Computed values

In the lab, GeO2 (P42/mnm) at ambient pressure shows a volume of 9.26 Å³/atom (diffraction). At the optB88-vdW level, β-quartz GeO₂ (at 12 GPa) shows a volume of 14.2 Å³/atom.
According to r2SCAN, Hf₃SnO₈ in Immm, no. 71 has a volume of 12.5 Å³/atom.
At the PET-OMat-S (machine-learned potential) level, Pb₃CdTe₄ in I4/mmm, no. 139 shows a volume of 33.9 Å³/atom.
At the MACE-MPA-0 (machine-learned potential) level, Fe₆PtAu in P4/mmm, no. 123 shows a volume of 13.3 Å³/atom.